Simulation summary

rhombohedral Pb3Sb2S4Te2 (#166); HSE06; calculated smallest direct gap: 0.604 eV; directionally averaged hole effective mass (harmonic mean): 0.141 mₑ
alpha-ZnP2, sheared by +3% between the [001] and [100] axes; DD-r2SCANH; calculated smallest direct gap: 2.355 eV [experimental value: unstrained ZnP2 (P43212): smallest direct gap 2.46 eV (at an unstated temperature)]
HfSiO4 (I41/amd), +2% biaxial strain in the (100) plane, other dimensions held; r2SCAN+SOC; calculated smallest direct gap: 6.120 eV
monoclinic Ca2SnF8 (#12), sheared by +1.5% between the [010] and [001] axes; PBEsol; calculated smallest direct gap: 4.748 eV
rhombohedral Mg2Pb3S3Se2 (#166); HSE06; calculated smallest direct gap: 1.381 eV
CuPt-ordered InAlP2 (R3m), -3% biaxial strain in the (0001) plane, other dimensions held; HSE06; calculated smallest direct gap: 2.659 eV; ΔE vs. the undeformed cell: 27.15 meV per atom; half-trace of the in-plane stress tensor (compression negative): -6.555 GPa [experimental value: Al0.5In0.5P (alloy, F-43m): smallest direct gap 2.69 eV (film, 5 K)]
rhombohedral Ba2STe (#160); MGGAC; calculated smallest direct gap: 2.604 eV
FrRbAg2Te2 (P-3m1), +2.25% shear strain between [11-20] and [1-100]; HSE06; calculated smallest direct gap: 1.145 eV; ΔE vs. the undeformed cell: 1.020 meV per atom; shear stress τ: 0.390 GPa
rocksaline MgMoN2, uniaxially strained by +2% along [0001]; DD-r2SCANH; calculated smallest direct gap: 2.344 eV
HP1-SiS2; r2SCAN+D3(BJ); calculated smallest direct gap: 3.617 eV
tetragonal HfZrN2O (#107); MS0; calculated smallest direct gap: 2.467 eV
monoclinic RbMgAuSe2 (#13), lattice fixed to that of KMgAuSe2; DD-RSH-CAM; calculated smallest direct gap: 4.065 eV
rhombohedral Mg4ZnSe5 (#160), P = 3 GPa; HISS; calculated smallest direct gap: 3.686 eV
tetragonal SrNbNO2 (#99); HSE06; calculated smallest direct gap: 3.260 eV [experimental value: SrNbNO2 (perovskite, I4/mcm): band gap 1.8 eV (powder, UV-vis diffuse reflectance spectroscopy)]
monoclinic Zn2Cd2Se3Te (#6); HSE06; calculated smallest direct gap: 1.081 eV
monoclinic MgHg3S2Te2 (#6), +1.6% (001) biaxial strain, out-of-plane dimension fixed; MN15; calculated smallest direct gap: 1.447 eV
LaAlSe2 (P21); HSE06; calculated smallest direct gap: 1.275 eV
tetragonal B2AsN (#115), P = 4 GPa; r2SCAN+D4 (remark: doubtful: the gap is so narrow that the bands may be crossed or inverted); calculated smallest direct gap: 0.102 eV
cubic Pb2ScNbO6 (#225), lattice fixed to that of Pb2AlNbO6; HISS; calculated smallest direct gap: 4.156 eV [experimental value: unstrained Pb2ScNbO6 (alloy, Pm-3m): band gap 3.2 eV (optical absorption edge)]
Mg2Hg4Se5S (Cm), -0.75% biaxial strain in the (100) plane; HSE06; calculated smallest direct gap: 1.165 eV; ΔE vs. the undeformed cell: 0.707 meV per atom; half-trace of the in-plane stress tensor (compression negative): -0.547 GPa
trigonal HfSnS4 (#164); MS0; calculated smallest direct gap: 2.090 eV
rhombohedral In2Al3As4Bi (#160); PBE0; calculated smallest direct gap: 0.991 eV
cubic RhBiSe (#198), lattice fixed to that of RhSbSe; GW (G₀W₀@r2SCAN); calculated smallest direct gap: 1.234 eV
Ag2InBS4 (I-4), +3% biaxial strain in the (001) plane; QSGW; calculated smallest direct gap: 2.835 eV
orthorhombic Mg2PSb3 (#36); r2SCANh; calculated smallest direct gap: 1.007 eV
AlPO4 (Cmcm); r2SCAN; calculated smallest direct gap: 6.286 eV
hexagonal ZnTe (#181), (11-20) plane strained biaxially by +1.2%; DD-r2SCANH; calculated smallest direct gap: 1.376 eV [experimental value: unstrained ZnTe (F-43m): band gap 2.39 eV (2 K)]
Ga3NP2 (Imm2), -0.8% biaxial strain in the (001) plane; HSE06; calculated smallest direct gap: 1.222 eV
RbRhTe2 (R-3m), on the lattice of KRhTe2; PBEsol0; calculated smallest direct gap: 1.906 eV
orthorhombic Na2AgAs (#63); DSH; calculated smallest direct gap: 1.383 eV
tetragonal YBiO2I2 (#99); r2SCAN+rVV10; calculated smallest direct gap: 2.640 eV
trigonal GaAl2P3 (#156), P = 4 GPa; HSE06; calculated smallest direct gap: 3.264 eV